DFT-r2SCAN gives Sn2Ta2O7 (P1) (no spin) a density of 7.71 g/cm³ and a cohesive energy of 6.26 eV/atom. As measured, Sn2Ta2O7 (sukulaite, Fd-3m) has a density of 8.33 g/cm³ (synthetic).
r2SCAN+rVV10 gives a (010) slab of RbCuCdTe$_{2}$ (rubidium copper cadmium telluride) (Pnma, no. 62) a surface energy of 0.38 J/m2.
r2SCAN+rVV10 gives the Ag$_{3}$Ge$_{5}$P$_{6}$(100) surface (I$\bar{4}$3m, no. 217) a work function of 4.84 eV.
G0W0 from r2SCAN, with spin-orbit coupling where it matters, averaged at 300 K, over all directions predicts that Hg$_{3}$GeTe$_{5}$ (C222$_{1}$, no. 20) (start: r²SCAN, carriers: electrons) has a mean electron mass by G0W0 of 0.09 mₑ.
DFT-r2SCAN gives pyrope (Mg$_{3}$Al$_{2}$Si$_{3}$O$_{12}$) a volume of 9.4 Å³/atom. In the lab, it shows a volume of 9.36 Å³/atom (30 K, diffraction).
DFT-HSE06 predicts that KBiTi$_{2}$O$_{6}$ (potassium bismuth titanium oxide) (P4mm, no. 99) has a calculated band gap of 3.76 eV. Measurements on K0.5Bi0.5TiO3 (alloy, P4mm) find an optical gap of 3.01 eV (ceramic, direct, (αhν)^2 plot, UV-visible Tauc plot).
self-consistent phonons (a learned potential corrected by r2SCAN, on DFT's structure as the potential relaxed it when warm) gives NaRhS$_{2}$ (sodium rhodium sulfide) (R$\bar{3}$m, no. 166) (temperature: 300) a lowest static frequency in the superlattice at 300 K by SCPH in a potential corrected to r2SCAN of 47 cm⁻¹, a static frequency of the softest mode that doubles the cell at 300 K by SCPH in a potential corrected to r2SCAN of 47 cm⁻¹, a static frequency of the lowest optical mode at Γ at 300 K by SCPH in a potential corrected to r2SCAN of 130 cm⁻¹, a static frequency of the lowest optical mode at Γ, if it's polar, at 300 K by SCPH in a potential corrected to r2SCAN of 130 cm⁻¹, an anharmonicity σ at 300 K by SCPH in a potential corrected to r2SCAN of 0.2 and a volume at 300 K by SCPH in a potential corrected to r2SCAN of 17.89 Å³ per atom.
r2SCAN, intrinsic part, bands filled at 300 K gives Ta4Ga2C (Fd-3m) a spin Hall conductivity in r2SCAN of -770 ħ/e S/cm and a spin Hall conductivity in r2SCAN with the spin along its own flow of 0 ħ/e S/cm.
DFT-r2SCAN gives the (010) surface of SrAuAl4 (Cmcm) a work function of 3.99 eV.
DFT-r2SCAN predicts that VMnFeSi (vanadium manganese iron silicide) (F$\bar{4}$3m, no. 216) has a shear modulus of 174 GPa and a Young's modulus of 431 GPa.
r2SCAN+rVV10 with independent particles and HSE06's gap, where absorption reaches 1 per μm gives Mg$_{3}$P$_{8}$Te$_{3}$ (P2$_{1}$/m, no. 11) a photon energy at which absorption reaches 1 per μm of 1.47 eV.
DFT-PBEsol predicts that a (311) slab of MoTc$_{2}$Si (molybdenum technetium silicide) (P4/mmm, no. 123) has a work function of 4.40 eV.
DFT-r2SCAN predicts that ordered Zr$_{0.25}$Ti$_{0.75}$Ta$_{4}$N$_{6}$ (P312, no. 149) has a formation energy of -1.47 eV/atom.
DFT-r2SCAN gives LaBiTh$_{2}$O$_{4}$ (lanthanum bismuth thorium oxide) (P4/nmm, no. 129) (temperature: 300) a lattice thermal conductivity in its best direction at 300 K by the Boltzmann equation in r2SCAN of 7.93 W/(m K), a mean lattice thermal conductivity with one isotope of each element at 300 K by the Boltzmann equation in r2SCAN of 6.10 W/(m K), a share of the heat-carrying phonons' scattering that is by four-phonon collisions at 300 K by the Boltzmann equation in r2SCAN of 5.0 %, a free path beyond which half of the heat is carried at 300 K by the Boltzmann equation in r2SCAN of 22.0 nm, a lattice thermal conductivity along a at 300 K by the Boltzmann equation in r2SCAN of 7.93 W/(m K) and a lattice thermal conductivity along b at 300 K by the Boltzmann equation in r2SCAN of 7.93 W/(m K).
DFT-r2SCAN predicts that intermetallic VCo (Pm$\bar{3}$m, no. 221) has a magnetic moment of 0.98 μB/atom.
DFT-HSE06 predicts that Hf2TiO6 (P42/mnm) (temperature: 300) has a lattice thermal conductivity along c at 300 K by the Boltzmann equation in HSE06 of 8.07 W/(m K).
DFT-r2SCAN gives ZrSn$_{2}$O$_{6}$ (zirconium tin oxide) (Pmn2$_{1}$, no. 31) a lattice thermal conductivity along a at 300 K by the Boltzmann equation in r2SCAN of 33.76 W/(m K), a lattice thermal conductivity along b at 300 K by the Boltzmann equation in r2SCAN of 18.95 W/(m K), a lattice thermal conductivity along c at 300 K by the Boltzmann equation in r2SCAN of 21.80 W/(m K), a free path beyond which half of the heat is carried at 300 K by the Boltzmann equation in r2SCAN of 61.3 nm, a mean lattice thermal conductivity with one isotope of each element at 300 K by the Boltzmann equation in r2SCAN of 25.58 W/(m K) and a share of the heat-carrying phonons' scattering that is by four-phonon collisions at 300 K by the Boltzmann equation in r2SCAN of 4.0 %.
DFT-r2SCAN gives thortveitite-type Sc2Ge2O7 (C2/m) a formation energy of -2.76 eV/atom.
r2SCAN+rVV10 gives ordered K$_{0.5}$Li$_{5.5}$BP$_{3}$O$_{8}$ (Imm2, no. 44) a formation energy of -2.27 eV/atom.
DFT-r2SCAN predicts that intermetallic ScZr (P$\bar{6}$m2, no. 187) has a magnetic moment of 0.14 μB/atom.
DFT-HSE06 predicts that Cs$_{2}$Hg$_{3}$Se$_{4}$ (cesium mercury selenide) (Ibam, no. 72) has a calculated least direct gap of 2.27 eV. In experiments on Cs2Hg3Se4 (Ibam), the band gap is 2.1 eV.
r2SCAN+U+rVV10 predicts that O1-nickel dioxide (P$\bar{3}$m1, no. 164) has a shear modulus of 54 GPa and a Young's modulus of 134 GPa.
DFT-r2SCAN predicts that a (100) slab of Zn$_{3}$Be$_{2}$S$_{5}$ (zinc beryllium sulfide) (I$\bar{4}$m2, no. 119) has a surface energy of 0.55 J/m2.
DFT-HSE06 predicts that ZrRuSe (zirconium ruthenium selenide) (F$\bar{4}$3m, no. 216) has a calculated band gap of 0.53 eV.
DFT-r2SCAN predicts that the (10-12) surface of ZrN (P63/mmc) has a work function of 3.55 eV. In the lab, ZrN (Fm-3m) shows a work function of 3.9 eV.
r2SCAN+rVV10 predicts that scandium monotelluride (Fm$\bar{3}$m, no. 225) has a shear modulus of 34 GPa and a Young's modulus of 87 GPa.
DFT-r2SCAN gives a (010) slab of Sc$_{3}$CuAl$_{7}$Ge (scandium copper aluminum germanide) (Pmmm, no. 47) a surface energy of 1.33 J/m2.
DFT-r2SCAN predicts that the Ba$_{3}$Ca$_{2}$Ge$_{2}$N$_{6}$(11$\bar{1}$) surface (C2/m, no. 12) has a surface energy of 0.70 J/m2.
DFT-r2SCAN predicts that CsNb$_{2}$O$_{6}$ (cesium niobium oxide) (Fd$\bar{3}$m, no. 227) has a spin polarisation of the current, negative for the minority spin of -100 %, a lowest plasma frequency of any direction of 1.31 eV, a highest plasma frequency of any direction of 1.31 eV, a resistivity times mean free path of 46.2 10⁻¹⁶ Ω m², a resistivity times mean free path, along the best axis of 46.2 10⁻¹⁶ Ω m² and a resistivity times mean free path, along the worst axis of 46.2 10⁻¹⁶ Ω m².
Boltzmann equation in r2SCAN gives ZnSiCO (R3m) (temperature: 300, grain: 20) a mean lattice thermal conductivity at 300 K by the Boltzmann equation in r2SCAN of 34.78 W/(m K), a lattice thermal conductivity in its worst direction at 300 K by the Boltzmann equation in r2SCAN of 31.89 W/(m K), a ratio of the best direction's lattice thermal conductivity to the worst's at 300 K by the Boltzmann equation in r2SCAN of 1.14, a mean width of the phonons, as a share of their frequency, at 300 K by the Boltzmann equation in r2SCAN of 0.78 %, a share of the lattice thermal conductivity that is tunnelling between modes at 300 K by the Boltzmann equation in r2SCAN of 0.78 % and a mean lattice thermal conductivity in r2SCAN at 300 K in grains of 20 nm of 10.0 W/(m K).
r2SCAN+U gives MgMn$_{2}$F$_{6}$ (magnesium manganese fluoride) (R3, no. 146) a formation energy of -3.18 eV/atom.
DFT-r2SCAN gives tantalum phosphide (I4$_{1}$md, no. 109) (temperature: 300) (remark: without scattering by electrons; metallic, and in good metals electrons carry most of the heat; the lattice part leaves out scattering by electrons, so may be too high) a lattice thermal conductivity in its best direction at 300 K by the Boltzmann equation in r2SCAN of 202.75 W/(m K), a mean lattice thermal conductivity with one isotope of each element at 300 K by the Boltzmann equation in r2SCAN of 163.91 W/(m K), a lattice thermal conductivity along a at 300 K by the Boltzmann equation in r2SCAN of 202.75 W/(m K), a lattice thermal conductivity along b at 300 K by the Boltzmann equation in r2SCAN of 202.75 W/(m K) and a lattice thermal conductivity along c at 300 K by the Boltzmann equation in r2SCAN of 86.21 W/(m K).